First-principles data

- Pd15Cu4Cd (P4/mmm): r2SCANh volume 14.5 Å³ per atom
- Ru2Ba3O7 (I4/mmm): r²SCAN bulk elastic modulus 135 GPa
- WMg2O5 (Cmcm): HSE computed E_g^dir 4.29 eV
- In4GeSb2Te (I-42m), (110) surface: r²SCAN E_surf 0.45 J/m2
- Al2S3 (Imm2): r2SCAN+rVV10 volume 21.4 Å³ per atom
- Si3As4 (P-43m): diffusion Monte Carlo on cohesion (with LDA's fixed nodes, against r2SCAN+rVV10) DMC correction to the cohesive energy -0.20 eV per atom
- C49 hafnium disilicide (Cmcm): r²SCAN magnetization M 0.00 μB/atom
- Mg2HgZnS4 (I-42m): r²SCAN bulk elastic modulus 63 GPa
- beta-potassium hexafluoroaluminate (I4/m): HSE computed E_g^dir 8.92 eV
- Al2Ba3P4(101) surface (Pnma): r²SCAN E_surf 0.56 J/m2
- V3TiO9 (C2/m): r2SCAN+U calculated density 3.69 g cm⁻³, decomposition energy (negative if stable) 28 meV/atom
- Ni3ZrP2 (C2/m), double counting: fixed, bands: r2scan, kelvin: 600: r2SCAN+DMFT at 600 K with a fixed double counting smaller of the magnetic-ion shares of the valence and conduction band edge states in DMFT, taken as 0 when no gap exists or a wide band sets it 0.00 %
- antiperovskite lithium oxybromide: r²SCAN volume 12.3 Å³ per atom [expt.: volume = 13.35 Å³/atom (diffraction)]
- Mn2AlGe (I4mm): r²SCAN rigidity modulus 60 GPa, Young's modulus 143 GPa
- B20 osmium monosilicide: HSE computed E_g^dir 1.20 eV, calculated density 13.62 g cm⁻³, decomposition energy (negative if stable) -42 meV/atom [expt.: band gap = 0.34 eV (cubic FeSi type, 300 K), density = 13.71 g/cm³ (FeSi type)]
- dinickel boride(312) surface (I4/mcm), NSP calculation: r²SCAN E_vac − E_F 5.10 eV
- FeK3As2O6 (P-3m1): HSE volume 15.7 Å³ per atom
- C4S2F12 (P2_1/c): GW (G₀W₀@r2SCAN) computed electronic band gap 8.12 eV
- Pb2ZrTiO6 (P4mm), (110) surface: r²SCAN E_surf 0.94 J/m2
- Cu2SrO3 (Cmmm): r2SCAN+U volume 13.2 Å³ per atom
- thallium gallium diselenide (I4/mcm): r²SCAN ΔE for loss of solid elemental Se 1.36 eV per Se atom, first-stage gravimetric selenium release capacity 36.6 %
- Al3Co2 (I4/mmm): r²SCAN resistivity–mean free path product 20.5 10⁻¹⁶ Ω m², ρλ figure of merit along the optimum axis 15.1 10⁻¹⁶ Ω m², ρλ along the worst axis 75.3 10⁻¹⁶ Ω m², charge-current spin polarization P_j (majority spin positive) 0.00 %
- ThNi5 (P6/mmm), (21-31) surface: r²SCAN E_vac − E_F 4.01 eV
- Ni3Fe4 (P-1): r²SCAN enthalpy of formation -0.06 eV per atom